Within DFT-r2SCAN, La4Au2O9 in Pbcn is found to have a rate of change of the band gap with pressure of 0.5 meV/GPa, a theoretical dE_g/d ln V of -0.06 eV, a theoretical aV (lowest direct gap) of -0.13 eV and an inverse volume compressibility of 114 GPa.
rhombohedral LaCrO3 was studied in r²SCAN+U, where its rate of change of the band gap with pressure equals 5.4 meV/GPa, its theoretical dE_g/d ln V equals -1.04 eV, its theoretical aV (lowest direct gap) equals -1.08 eV, its log-log slope of magnetic moment versus volume equals 0.24 and its inverse volume compressibility equals 191 GPa. Experimentally, LaCrO3 (Pnma) has a bulk modulus of 188 GPa (high-pressure neutron powder diffraction at room temperature).